Simulation summary

| Compound | Symmetry | System | Method | Remark | Result | experiment |
|---|---|---|---|---|---|---|
| Mn2AuAl | Pmmm | +0.75% (001) biaxial strain | PET-OMat-S (machine-learned potential) | - | cell volume per atom 15.0 Å3/atom | - |
| TaP | I41md | - | DFT (PBE) | - | cell volume per atom 15.9 Å3/atom | - |
| MnFePd6 | P4/mmm | - | DFT (PBEsol) | - | DOS within ~0.2 eV of EF 0.745 states/eV per atom; spin polarisation of the electronic states near the Fermi level -10.19 %; largest local spin magnetic moment μ_spin 3.824 Bohr magnetons | - |
| LiPd2Cu | Fm-3m | - | PW91+SOC | doubtful | DOS within ~0.2 eV of EF 0.413 states/eV per atom; Fermi-surface average of vF 2.758 10⁵ m/s | - |
| cadmoselite (CdSe) | - | - | MACE-MPA-0 (machine-learned potential) | - | cell volume per atom 30.3 Å3/atom | volume = 28.05 Å³/atom (diffraction) |
| InBN2 | P3m1 | - | DFT (PBEsol) | - | unit-cell parameter a 3.034 Å; unit-cell parameter c 5.181 Å; mass density 6.175 g/cm3; mean nearest-neighbor separation 1.701 Å | - |
| MnCo2Ni | P4/mmm | - | MACE-MPA-0 (machine-learned potential) | - | G_VRH 93.49 GPa; VRH Young's modulus 237.3 GPa; elastic tensor component C11 274.8 GPa; elastic tensor component C12 153.1 GPa; elastic tensor component C13 128.1 GPa; elastic tensor component C33 201.9 GPa | - |
| SrGa2Se4 | Cccm | +2.4% biaxial strain in the (010) plane | MACE-MPA-0 (machine-learned potential) | - | cell volume per atom 28.8 Å3/atom | - |
| CrNbO4 | Cmmm | opposite spins on successive (001) layers | PBEsol+U | - | magnetic moment 0.00 μB per atom | - |
| AlN | - | - | AM05 | - | cell volume per atom 10.5 Å3/atom | volume = 10.43 Å³/atom (diffraction) |
| Hf2Nb2VN5 | I4/mmm | - | PET-OMat-S (machine-learned potential) | - | formation energy -1.28 eV/atom | - |
| ordered Hf0.5Zr0.5O2 | P-4m2 | -0.75% (001) biaxial strain | DFT (PBE) | - | low-frequency dielectric constant 80.1 | Hf0.5Zr0.5O2 (alloy, mixed orthorhombic/tetragonal): static permittivity = 61 (298 K, 10 nm ALD film, oxygen-deficient (0.1 s ozone dose), 1 kHz, zero bias, small-signal capacitance) |